DFT results

Crystal  Symmetry  measured  Method  Remark  Cell volume per atom [A^3/atom]
CrPt$_{7}$  Fm$\bar{3}$m, #225  -  PBEsol  -  14.8
ScPd$_{6}$Bi  P4/mmm, #123  -  r²SCAN  -  16.5
NiCN$_{2}$  P6$_{3}$/mmc, #194  volume = 9.98 Å³/atom (293 K, diffraction)  PBEsol  not the ground state; doubtful  9.0
ZrS$_{3}$  P2$_{1}$/m, #11  -  GFN1-xTB (tight binding)  doubtful: it relaxed to a cell whose proportions differ from the given one's by over 8%  19.0
TaRuGe  P$\bar{6}$m2, #187  -  LDA  -  14.8
AgCu$_{3}$Bi$_{3}$  I4mm, #107  -  HSE06  -  21.3
Rb$_{2}$AuBr$_{7}$  I4/mmm, #139  -  r²SCAN  -  36.6
ScICl  P$\bar{1}$, #2  -  rev-vdW-DF2  -  27.3